When TiHfN2 (R-3m) (at 2 GPa) is calculated with r2SCAN, the volumetric change is -0.709 %.
When Pt2Mo-type VNi2 (Immm) (+2.4% biaxial strain in the (001) plane) is calculated with HISS, the DOS within ~0.2 eV of EF is 0.568 states/eV per atom, the mean Fermi speed is 5.330 10⁵ m/s, the strain-induced change in total energy is 16.30 meV atom⁻¹ and the mean in-plane stress (negative in compression) is 9.751 GPa.
When B2 FeCo is calculated with PBEsol, the total magnetic moment per atom is 2.24 Bohr magnetons per atom. As measured, it has a saturation moment per atom of 2.5 μB (0 K).
When ZrTe (F-43m) is calculated with RPA@r2SCAN, the relative energy vs. the I41md polymorph is 914.5 meV atom⁻¹.
When FeMnPt3Ni (P4mm) is calculated with PBEsol (remark: not the ground state), the theoretical bandgap is 0.00 eV.
When monoclinic BiSnAg (Cm) is calculated with PET-OMat-S (machine-learned potential) (remark: without LO-TO splitting), the highest Γ-point phonon frequency is 107 cm⁻¹.
When monoclinic Bi2Se3O10 (C2/c) is calculated with PBEsol, the volume is 14.7 Å^3/atom. In the lab, it shows a volume of 14.59 Å³/atom (173 K, diffraction).
We ran rev-vdW-DF2 on hexagonal vanadium ditelluride (VTe2) (P63mc) (at 1 GPa) (remark: doubtful) and found that its total magnetic moment per atom is 0.24 Bohr magnetons per atom.
We ran Hartree-Fock on CaSbO3 (R-3) and found that its median energy of optical transitions is 15.27 eV.
When CsPbI3 (Cmcm) (on the lattice of TlPbI3) is calculated with HSE06@PBE, the theoretical bandgap is 2.84 eV.
When orthorhombic MoCr4Hf2Ta (Pmmm) is calculated with PBEsol, the lowest ω_opt(Γ) (< 0 if imaginary) is 69.56 cm⁻¹.
We ran vdW-DF-cx on C7Cl9N (Fdd2) (remark: doubtful: it includes the strain energy of another functional's geometry) and found that its enthalpy of formation is -0.14 eV per atom.
When Zr4Co4AlSn (C2/m) is calculated with MACE-MPA-0 (machine-learned potential), the enthalpy of formation is -0.43 eV per atom.
We ran GAM on hexagonal CsGeBi (P63mc) (remark: doubtful: the gap is so narrow that the bands may be crossed or inverted) and found that its theoretical smallest direct gap is 0.130 eV.
When cubic CoMoSi (F-43m) is calculated with PBEsol (remark: without LO-TO splitting), the highest Γ-point phonon frequency is 330 cm⁻¹.
When ZrNbCN (Pmma) is calculated with r2SCAN, the DOS within ~0.2 eV of EF is 0.214 states/eV per atom.
We ran HSE06 on trigonal Cd2PbSeTe2 (P3m1) (at 0.5 GPa) and found that its volumetric change is -1.371 %.
We ran PET-OMat-S (machine-learned potential) on hexagonal PbSn2Ti3Zr3 (P-62m) and found that its volume is 21.4 Å^3/atom.
We ran PET-MAD-S 1.6 (machine-learned potential) on tetragonal CuPd2Hf (P4/mmm) and found that its volume is 15.7 Å^3/atom.
We ran LDA on orthorhombic In3KI4 (Cmmm) and found that its enthalpy of formation is -0.91 eV per atom.
We ran BEEF-vdW on tetragonal SnCo2Zr2 (P4/mbm) and found that its DOS within ~0.2 eV of EF is 0.837 states/eV per atom.
We ran LDA on full-Heusler Co2MnSi (-2.4% biaxial strain in the (001) plane) and found that its volume is 10.3 Å^3/atom. Experimentally, unstrained Co2MnSi (Fm-3m) has a volume of 11.09 Å³/atom (diffraction).
When trigonal In3NAs2 (P3m1) (at 1 GPa) is calculated with r2SCAN, the volumetric change is -1.406 %.
We ran SevenNet-0 (machine-learned potential) on tetragonal SnTi2BaO6 (P4/mmm) and found that its lowest ω_opt(Γ) (< 0 if imaginary) is -212.5 cm⁻¹.
We ran MACE-MPA-0 (machine-learned potential) on tetragonal AuHfGeSi (P4/nmm) and found that its volume is 17.4 Å^3/atom.
When trigonal Ni2PtFeMn2 (P3m1) is calculated with r2SCAN, the enthalpy of formation is -0.21 eV per atom.
We ran PBEsol on orthorhombic In2BiLaO6 (Pmn21) (-0.5% biaxial strain in the (010) plane) and found that its absorption edge at α = 10 μm⁻¹ is 3.330 eV, its reflectance R at λ = 589 nm is 19.55 %, its optical constant n at 589 nm is 2.585, its Im(ñ) at 589 nm is 0.000, its optical constant n at 193 nm is 2.005 and its Im(ñ) at 193 nm is 1.455.
When C52H46O4 (P-1) (at 1 GPa) is calculated with r2SCAN+D3(BJ), the theoretical bandgap is 1.95 eV.
We ran rVV10 on rhombohedral IrAg2Cl6 (R-3) and found that its enthalpy of formation is -0.66 eV per atom.
We ran r2SCAN-L on trigonal In2Ni3 (P-3m1) and found that its volume is 15.8 Å^3/atom.
We ran GLLB-SC on orthorhombic SnBa3S4 (Pmm2) and found that its theoretical bandgap is 1.77 eV.
When tetragonal Cu3Ni4 (I4/mmm) (-1.5% biaxial strain in the (001) plane) is calculated with EAM (force field), the volume is 11.3 Å^3/atom.